DFT results

Within DFT-HSE06, thortveitite (Sc2Si2O7) [C2/m] is found to have a calculated minimum vertical gap between the valence and conduction bands of 6.62 eV.
stillwellite-type LaGeBO$_{5}$ [P3$_{1}$] was studied in r2SCAN+rVV10, where its calculated minimum vertical gap between the valence and conduction bands equals 4.83 eV.
Tb3AuO6 [P-1] was studied in DFT-HSE06 (remark: 4f levels left out), where its calculated minimum vertical gap between the valence and conduction bands equals 3.57 eV and its calculated E$_{g}$^SOC equals 3.49 eV.
Ra4 Sb4 Se11 [Pnnm] was studied in DFT-HSE06, where its calculated minimum vertical gap between the valence and conduction bands equals 1.77 eV.
Within DFT-HSE06, SnGe2O6 [C2/c] is found to have a calculated minimum vertical gap between the valence and conduction bands of 4.32 eV and a calculated E$_{g}$^SOC of 4.22 eV.
C2 N2 O2 Sr1 [R3c] was studied in DFT-HSE06, where its calculated minimum vertical gap between the valence and conduction bands equals 5.40 eV.
Li3VO4 [Pmn21] was studied in DFT-HSE06, where its calculated minimum vertical gap between the valence and conduction bands equals 5.80 eV. As measured, it has an optical gap of 3.87 eV (single crystal, UV-visible transmission edge).
Within HSE06+D3, Ge1 I2 Y2 [R$\bar{3}$m] is found to have a calculated minimum vertical gap between the valence and conduction bands of 0.94 eV, a calculated E$_{g}$^SOC of 0.34 eV, a crystal density of 5.44 g/cm3 and an energy above the convex hull of competing phases of -49 meV/atom.
Within DFT-HSE06, InTa3O9 [P21/m] is found to have a calculated minimum vertical gap between the valence and conduction bands of 4.63 eV, a crystal density of 8.30 g/cm3 and an energy above the convex hull of competing phases of 62 meV/atom.
Within DFT-r2SCAN, half-Heusler LiCdP [F$\bar{4}$3m] is found to have a calculated minimum vertical gap between the valence and conduction bands of 1.11 eV. Measurements on it find a band gap of 1.3 eV (half-Heusler).
Be1 N4 Si2 Zn1 [I$\bar{4}$] was studied in DFT-HSE06, where its calculated minimum vertical gap between the valence and conduction bands equals 4.97 eV, its crystal density equals 4.18 g/cm3 and its energy above the convex hull of competing phases equals 58 meV/atom.
Within DFT-HSE06, Mg3Ta2O8 [I41/a] is found to have a calculated minimum vertical gap between the valence and conduction bands of 6.01 eV, a calculated E$_{g}$^SOC of 5.96 eV, a crystal density of 6.33 g/cm3 and an energy above the convex hull of competing phases of 56 meV/atom.
Within DFT-HSE06, As1 Cd1 K1 [P4/nmm] is found to have a calculated minimum vertical gap between the valence and conduction bands of 0.90 eV.
Within DFT-HSE06, Cu2 S2 Si1 Te2 Zn1 [C2] is found to have a calculated minimum vertical gap between the valence and conduction bands of 1.74 eV, a crystal density of 4.98 g/cm3 and an energy above the convex hull of competing phases of 62 meV/atom.
Mg1 O5 Se2 [Pbcn] was studied in DFT-HSE06, where its calculated minimum vertical gap between the valence and conduction bands equals 4.40 eV and its calculated E$_{g}$^SOC equals 4.39 eV.
Ga2 Si1 Te1 [I$\bar{4}$2d] was studied in DFT-HSE06, where its calculated minimum vertical gap between the valence and conduction bands equals 1.63 eV and its calculated E$_{g}$^SOC equals 1.26 eV.